crystal; symmetry; lab value; theory; average volume per atom [Å3/atom]
CdBi2O6; P-31m; CdBi2O6 (P321): volume 13.93 Å³/atom (diffraction); r2SCAN+rVV10; 13.9
KPt4Bi2; R-3m; -; r2SCAN+rVV10; 23.0
NiCoCs4P4; C2/m; -; r2SCAN+rVV10; 29.1
NiLiO2; I41/amd; -; r2SCAN+U; 8.3
Pa2O5; Pbam; -; r2SCAN; 16.6
Ni6ZnO8; Cmmm; -; r2SCAN+U; 9.6
IrSr2H5; I4mm; -; r2SCAN+rVV10; 13.7
IrTh2I2; R-3m; -; r2SCAN+rVV10; 33.6
CrLi3Cs2Te4; Ibam; -; r2SCAN; 33.1
ordered Ta0.5Nb0.5N; I-42m; -; PBEsol; 10.5
CH3SCl5; P-1; -; r2SCAN+D4; 19.6
VIrO4; Pmmm; -; r2SCAN; 10.2
Fe3(H2PO4)(PO4)(OH)5·H2O; Cm; -; r2SCAN+U+rVV10; 9.2
PtPdMnCr; P4mm; -; r2SCAN; 14.5
TiSbTe2; R-3m; -; r2SCAN+rVV10; 28.8
BaPd2P2; I4/mmm; -; r2SCAN; 19.0
Bi2LaLi2Na; P-3m1; -; r2SCAN; 26.0
AgHgTeI; Pmma; -; HSE06+D3; 32.8
BeTiC; P4/nmm; -; PBE; 8.7
PbPtZr; F-43m; -; PBE; 22.9
I2O5; Pc; -; r2SCAN+D4; 15.7
Mn3NiLa4O12; R-3; -; r2SCAN+rVV10; 11.6
ordered PdBr0.5Cl1.5; P1; -; r2SCAN+rVV10; 24.0
Sc2Gd2Ba3O9; R32; -; r2SCAN; 15.8
PtSn2S6; P-31m; -; r2SCAN+rVV10; 22.1
CaK2XeO6; Fm-3m; -; PBE; 14.8
MgGeTeO6; P312; -; PBE; 11.3
TlCs4SbCl12; P4/mmm; -; r2SCAN+rVV10; 30.4
ZrCoAs; R3m; -; r2SCAN; 15.7
γ-CuBr; F-43m; volume 23.03 Å³/atom (diffraction); r2SCAN+rVV10; 22.2
Li2CdMn4N4; Pmm2; -; r2SCAN; 12.6
Au4Mg5Sc; R-3m; -; r2SCAN; 18.5